Benchmark for UCr4C4 (I4/m)

Lattice constant a
- calculated, DFT (PBEsol): 7.864 Å
- measured: 7.936 Å (X-ray diffraction)

Lattice constant c
- calculated, DFT (PBEsol): 2.971 Å
- measured: 3.075 Å (X-ray diffraction)